DFT results

Ba2Pd4AuSn3 (C222), gallium at the tin position (GaSn) (5-fold site), 1 of 9 replaced | DFT-PBEsol | DOS within ~0.4 eV of E_F: 0.534 states/eV per atom
Ba2Bi (I4/mmm), tin at the bismuth position (SnBi), 1 of 10 replaced | DFT-PBEsol (remark: doubtful: the average over energy may be far from the value at the Fermi level itself, and can even change the other way) | DOS within ~0.4 eV of E_F: 0.598 states/eV per atom
Ti6V2CN3 (Cm) | DFT-HSE06 | DOS within ~0.4 eV of E_F: 0.444 states/eV per atom
Pa3P4 (I-43d), arsenic at the phosphorus position (AsP), 1 of 16 replaced | DFT-HSE06 | DOS within ~0.4 eV of E_F: 0.780 states/eV per atom
La8Sn5Te (I-4), neutral missing tin atom (VSn) (site 2 of 2), 28-atom host supercell | DFT-r2SCAN | DOS within ~0.4 eV of E_F: 0.912 states/eV per atom
Mg3CuS2Te2 (C2) | TM | DOS within ~0.4 eV of E_F: 0.454 states/eV per atom
Ti2Mo2S5Te3 (P3m1), neutral missing sulfur atom (VS) (site 4 of 5), 36-atom host supercell | r²SCAN+SOC | DOS within ~0.4 eV of E_F: 0.485 states/eV per atom
Hf4SSe6Te (P3m1), iodine at the selenium position (ISe) (site 6 of 6), 1 of 24 replaced | r²SCAN+D3(BJ) | DOS within ~0.4 eV of E_F: 0.210 states/eV per atom
Mn4Fe2GeSi (P-4m2) | DFT-PBEsol (remark: doubtful) | DOS within ~0.4 eV of E_F: 0.649 states/eV per atom | spin polarisation in the vicinity of the Fermi level: 60.38 % | maximum site-projected spin moment: 2.326 μB
rock salt HfN (Fm-3m) | HISS | DOS within ~0.4 eV of E_F: 0.233 states/eV per atom
Sn3Si4C3 (P1), germanium at the carbon position (GeC) (site 3 of 3), 1 of 9 replaced | DFT-HSE06 | DOS within ~0.4 eV of E_F: 0.108 states/eV per atom
Y2FeC2 (C2/m), neutral missing carbon atom (VC) (next to 1 Fe), 30-atom host supercell | HSE12 | DOS within ~0.4 eV of E_F: 0.240 states/eV per atom | spin polarisation in the vicinity of the Fermi level: -22.72 % | total spin moment per cell: 12.78 μB | maximum site-projected spin moment: 2.927 μB
IrO2 (P42/mnm), niobium at the iridium position (NbIr), 1 of 8 replaced | DFT-r2SCAN | DOS within ~0.4 eV of E_F: 0.399 states/eV per atom
Y3MnAl3Si2 (P-62m) | DFT-r2SCAN (remark: not the ground state) | DOS within ~0.4 eV of E_F: 0.429 states/eV per atom | spin polarisation in the vicinity of the Fermi level: -20.12 % | maximum site-projected spin moment: 2.909 μB
Ge5Si2C (Cmm2), As substituting for C, 1 in 4 | HISS | DOS within ~0.4 eV of E_F: 0.140 states/eV per atom
HfIn2 (P4/mmm), neutral Hf interstitial, 24-atom cell | DFT-PBEsol | DOS within ~0.4 eV of E_F: 0.612 states/eV per atom
Mg2Pt4AlSi3 (P-4m2), neutral platinum-on-silicon antisite (PtSi) (8-fold site), 40-atom host supercell | DFT-r2SCAN | DOS within ~0.4 eV of E_F: 0.327 states/eV per atom
CaSn2 (R-3m), indium at the tin position (InSn) (6-fold site), In doping level: 6.25% | DFT-r2SCAN | DOS within ~0.4 eV of E_F: 0.123 states/eV per atom
CaCu3Se3 (R-3) | DFT-PBEsol | DOS within ~0.4 eV of E_F: 0.598 states/eV per atom
Ta2MoRh9 (P4/mmm), neutral molybdenum-on-tantalum antisite (MoTa), 48-atom host supercell | DFT-r2SCAN | DOS within ~0.4 eV of E_F: 0.622 states/eV per atom
MoCo3Al2 (P4/mmm), In substituting for Al, 25% In | HSE12s | DOS within ~0.4 eV of E_F: 0.266 states/eV per atom
Sr7CaRu4Ga4 (R3m) | DFT-HSE06 | DOS within ~0.4 eV of E_F: 0.569 states/eV per atom | mixing energy relative to Sr2RuGa and Ca2RuGa in the R3m structure: 0.376 meV atom⁻¹
AlB2-type CrB2 (P6/mmm) | optPBE-vdW | DOS within ~0.4 eV of E_F: 0.700 states/eV per atom | spin polarisation in the vicinity of the Fermi level: 42.62 % | maximum site-projected spin moment: 1.265 μB; vs measured: ordered moment 0.5 μB (hexagonal C32 (AlB2-type), single crystal, for Cr, neutron scattering)
BaNb4O6 (P4/mmm), Pb substituting for Nb (5-fold site), 12.5% Pb | DFT-r2SCAN | DOS within ~0.4 eV of E_F: 0.215 states/eV per atom
La5Pt2Sn (Fmmm), K substituting for La (3-fold site), 1 in 20 | r²SCAN+rVV10 | DOS within ~0.4 eV of E_F: 0.907 states/eV per atom
RuB (P-6m2), Ag substituting for Ru, 1 in 18 | MS1 | DOS within ~0.4 eV of E_F: 0.324 states/eV per atom
Cu2GeS3 (Imm2) | SCAN+rVV10 | DOS within ~0.4 eV of E_F: 0.118 states/eV per atom
ordered WS0.5Te1.5 (Pm), antimony at the tungsten position (SbW) (site 2 of 4), Sb doping level: 25% | LAK | DOS within ~0.4 eV of E_F: 0.334 states/eV per atom
CaPd4Al6 (P-6m2), platinum at the palladium position (PtPd) (9-fold site), 1 of 12 replaced | DFT-PBEsol | DOS within ~0.4 eV of E_F: 0.356 states/eV per atom
MoAl5 (P6322), bismuth at the molybdenum position (BiMo), 1 of 8 replaced | optB88-vdW | DOS within ~0.4 eV of E_F: 0.316 states/eV per atom
TaWS4 (P-6m2), Cr substituting for W, 1 in 4 | vdW-DF-cx | DOS within ~0.4 eV of E_F: 0.351 states/eV per atom
V6CrOs4Ru (Imm2) | DFT-r2SCAN | DOS within ~0.4 eV of E_F: 1.020 states/eV per atom | polycrystalline shear modulus in the Voigt-Reuss-Hill approximation: 135.4 GPa | Hill-averaged Young's modulus: 352.3 GPa | mixing energy relative to V6CrRu5 and V6CrOs5 in the Immm structure: -6.236 meV atom⁻¹ | Voigt-Reuss-Hill Poisson ratio ν_VRH: 0.301 | longitudinal wave velocity of the polycrystalline aggregate: 6.112 km/s